First-principles data

EuHg<sub>3</sub> (space group P6<sub>3</sub>/mmc); DFT (r2SCAN); atomic volume: 26 Å³ per atom
Pd<sub>5</sub>Ag<sub>2</sub>ZnSn<sub>2</sub> (space group C2/m); DFT (r2SCAN); ρ<sub>calc</sub>: 10.77 g/cm³; E<sub>compound</sub> − E<sub>competing</sub> phases: 30 meV per atom; cohesive energy: 3.83 eV atom⁻¹; density of states at the Fermi level: 0.37 per eV per atom
Li2S2 (space group Pnnm); DFT (r2SCAN); total magnetic moment per atom: 0.0 Bohr magnetons per atom
Zr<sub>5</sub>Pt<sub>3</sub>C (space group P6<sub>3</sub>/mcm); DFT (r2SCAN); atomic volume: 18 Å³ per atom
YWO<sub>3</sub>N (space group Pc); r2SCAN+rVV10; calculated smallest direct gap: 3.16 eV
RbTlTe<sub>2</sub> (space group I4/mcm); HSEsol; ΔE<sub>f</sub>: -0.6 eV atom⁻¹
Ra<sub>3</sub>FeO<sub>5</sub> (space group I4/mcm); DFT (r2SCAN); ρ<sub>calc</sub>: 8.03 g/cm³; E<sub>compound</sub> − E<sub>competing</sub> phases: 12 meV per atom; cohesive energy: 4.96 eV atom⁻¹
Cs<sub>2</sub>OsO<sub>4</sub>Cl<sub>2</sub> (space group P-4); hybrid DFT (HSE06); calculated energy band gap: 1.9 eV
TeSe<sub>3</sub>O<sub>8</sub> (space group Pm); DFT (r2SCAN); atomic volume: 15 Å³ per atom
Na<sub>2</sub>NbSbO<sub>6</sub> (space group R3); DFT (r2SCAN); ΔE<sub>f</sub>: -2.2 eV atom⁻¹
CaMnGe (space group Amm2); DFT (r2SCAN); atomic volume: 21 Å³ per atom; vs observed: CaMnGe (P4/nmm): volume 21.68 Å³/atom (diffraction)
β-Li<sub>3</sub>PO<sub>4</sub>; hybrid DFT (HSE06); ΔE<sub>f</sub>: -2.5 eV atom⁻¹; vs observed: formation enthalpy -2.715 eV/atom (powder, 298.15 K, evaluated thermochemical data)
Ti<sub>5</sub>Ni<sub>3</sub> (space group I4/mcm); DFT (r2SCAN); ΔE<sub>f</sub>: -0.3 eV atom⁻¹
Cs<sub>3</sub>Ag(CN)<sub>2</sub> (space group P-3m1); DFT (r2SCAN); ΔE<sub>f</sub>: -0.2 eV atom⁻¹
Ti<sub>5</sub>Mo<sub>2</sub>C<sub>3</sub>N<sub>4</sub> (space group R3m); DFT (r2SCAN); atomic volume: 10 Å³ per atom
La<sub>2</sub>UO<sub>6</sub> (space group P-3m1); PBEsol, harmonic; minimum PBEsol ω<sub>opt</sub> at Γ (< 0 if imaginary): 88 cm⁻¹; highest zone-centre vibrational frequency in PBEsol neglecting LO–TO splitting: 681 cm⁻¹; min ω<sub>ph</sub>(q) over cell-doubling q (PBEsol, < 0 if imaginary): 51 cm⁻¹; PBEsol minimum phonon frequency ω<sub>min</sub> (negative if imaginary, otherwise set to 0): 0 cm⁻¹; upper edge of the PBEsol phonon spectrum: 748 cm⁻¹; average phonon frequency (PBEsol): 305 cm⁻¹